{"formula": "Ba2LaRuO6", "sg": "P-1", "case": "substitutional iridium on the ruthenium site, 1-in-4 replacement", "xc": "HISS", "remark": "not the ground state; doubtful", "theoretical widest gap near the Fermi level [eV]": 2.140}
{"formula": "NaLaTl2I6", "sg": "R3", "case": "substitutional indium on the thallium site (site 1 of 2), doped with 7.14% indium", "xc": "HSE", "theoretical widest gap near the Fermi level [eV]": 3.708, "theoretical gap between filled and empty levels [eV]": 3.708}
{"formula": "monoclinic WO3", "sg": "P2_1/c", "case": "substitutional zinc on the tungsten site (site 2 of 2), 1-in-8 replacement", "xc": "DD-PBE0", "remark": "doubtful: the run may have ended in a false, metastable or unconverged electronic or spin state", "theoretical widest gap near the Fermi level [eV]": 0.582, "theoretical gap between filled and empty levels [eV]": 0.000, "net spin moment of the cell [μB]": 4, "largest spin moment on one atom [μB]": 0.926, "observed": "undoped WO3 (P21/c): band gap 2.72 eV"}
{"formula": "delafossite CuGaO2", "sg": "R-3m", "case": "substitutional sodium on the gallium site, doped with 25% sodium", "xc": "r²SCAN+D4", "theoretical widest gap near the Fermi level [eV]": 1.640, "theoretical gap between filled and empty levels [eV]": 0.000, "observed": "undoped CuGaO2 (R-3m): band gap 2.55 eV (powder, optical absorption)"}
{"formula": "Ca3SiO", "sg": "Imma", "xc": "PBEsol0", "theoretical widest gap near the Fermi level [eV]": 1.039, "theoretical gap between filled and empty levels [eV]": 1.039, "observed": "band gap 0.87 eV (powder, diffuse reflectance)"}
{"formula": "Ga2Si2O7", "sg": "C2/m", "xc": "DD-r²SCANH", "theoretical widest gap near the Fermi level [eV]": 7.533, "theoretical gap between filled and empty levels [eV]": 7.533}
{"formula": "RbGeSbBr6", "sg": "P312", "case": "neutral bromine-site vacancy, 27 atoms/cell", "xc": "HSE", "remark": "doubtful", "theoretical widest gap near the Fermi level [eV]": 1.353}
{"formula": "CuIn5S4Se4", "sg": "P-42m", "case": "substitutional antimony on the selenium site, 1-in-8 replacement", "xc": "HSE", "theoretical widest gap near the Fermi level [eV]": 1.004, "theoretical gap between filled and empty levels [eV]": 0.000, "observed": "CuIn5S4Se4 (phase not stated): band gap 1.3 eV (film, spray pyrolysis)"}
{"formula": "Zn3Mo2O9", "sg": "P2_1/m", "case": "substitutional silver on the zinc site (site 3 of 3), 1-in-6 replacement", "xc": "HSE", "theoretical widest gap near the Fermi level [eV]": 2.340, "theoretical gap between filled and empty levels [eV]": 2.326, "net spin moment of the cell [μB]": 1, "largest spin moment on one atom [μB]": 0.543}
{"formula": "CsGeBrI2", "sg": "P1", "case": "neutral interstitial bromine, 30 atoms/cell", "xc": "HSE", "theoretical widest gap near the Fermi level [eV]": 1.099, "theoretical gap between filled and empty levels [eV]": 0.000}
{"formula": "MgO", "sg": "Fm-3m", "case": "substitutional chromium on the magnesium site, 1-in-27 replacement", "xc": "HSE", "remark": "doubtful", "theoretical widest gap near the Fermi level [eV]": 2.899, "observed": "undoped MgO (rock salt, Fm-3m): band gap 7.83 eV"}
{"formula": "double perovskite Sr2AlNbO6", "case": "substitutional gold on the aluminum site, 1-in-4 replacement", "xc": "r²SCAN+rVV10", "theoretical widest gap near the Fermi level [eV]": 1.209, "theoretical gap between filled and empty levels [eV]": 0.000}
{"formula": "Ga7P4AsSb2", "sg": "Cm", "case": "neutral Li interstitial, 28-atom cell", "xc": "SCAN", "theoretical widest gap near the Fermi level [eV]": 0.524, "theoretical gap between filled and empty levels [eV]": 0.000}
{"formula": "epsilon-Ag2V4O11", "xc": "r²SCAN", "theoretical widest gap near the Fermi level [eV]": 0.818, "theoretical gap between filled and empty levels [eV]": 0.818, "observed": "Ag2V4O11 (C2/m): band gap 2.0 eV (nanostructure, diffuse reflectance)"}
{"formula": "LiHTe", "sg": "Pmc2_1", "case": "substitutional phosphorus on the tellurium site (site 2 of 2), doped with 12.5% phosphorus", "xc": "HSE06@PBE", "theoretical widest gap near the Fermi level [eV]": 1.407, "theoretical gap between filled and empty levels [eV]": 0.958, "net spin moment of the cell [μB]": 1, "largest spin moment on one atom [μB]": 0.243}
{"formula": "MgCd2Se3", "sg": "P1", "case": "substitutional nitrogen on the selenium site (site 1 of 6), 1-in-12 replacement", "xc": "HSE", "theoretical widest gap near the Fermi level [eV]": 1.873, "theoretical gap between filled and empty levels [eV]": 0.000}
{"formula": "VB2F8", "sg": "C2/m", "case": "neutral copper interstitial, 33 atoms/cell", "xc": "rVV10", "remark": "doubtful", "theoretical widest gap near the Fermi level [eV]": 0.636}
{"formula": "Ta3V3O13", "sg": "Cm", "xc": "sX-LDA", "theoretical widest gap near the Fermi level [eV]": 2.538, "theoretical gap between filled and empty levels [eV]": 2.538, "largest spin moment on one atom [μB]": 1.924}
{"formula": "FrLuO2", "sg": "P6_3/mmc", "xc": "HSE", "theoretical widest gap near the Fermi level [eV]": 3.857, "theoretical gap between filled and empty levels [eV]": 3.857}
{"formula": "NH4At", "sg": "P-43m", "case": "O substituting for N, 1 in 8", "xc": "DD-RSH-CAM", "remark": "doubtful: the moment doesn't fit the electron count, so bands are partly filled on this k-mesh", "theoretical widest gap near the Fermi level [eV]": 2.841, "theoretical gap between filled and empty levels [eV]": 0.000, "net spin moment of the cell [μB]": 0.750, "largest spin moment on one atom [μB]": 0.041}
{"formula": "CaMnF6", "sg": "Fm-3m", "case": "Na substituting for Ca, 1 in 4", "xc": "BEEF-vdW", "theoretical widest gap near the Fermi level [eV]": 2.207, "theoretical gap between filled and empty levels [eV]": 0.000}
{"formula": "Mg3NiO4", "sg": "Cmmm", "case": "neutral nickel-site vacancy, 32 atoms/cell", "xc": "HSE", "remark": "doubtful", "theoretical widest gap near the Fermi level [eV]": 1.145}
{"formula": "Ba4Ti3O10", "sg": "Fmm2", "case": "substitutional selenium on the oxygen site (site 3 of 4), 1-in-20 replacement", "xc": "rev-vdW-DF2", "theoretical widest gap near the Fermi level [eV]": 1.494, "theoretical gap between filled and empty levels [eV]": 1.494}
{"formula": "ordered Mg0.5Cd0.5S", "sg": "P-4m2", "xc": "r²SCAN", "theoretical widest gap near the Fermi level [eV]": 2.477, "theoretical gap between filled and empty levels [eV]": 2.477}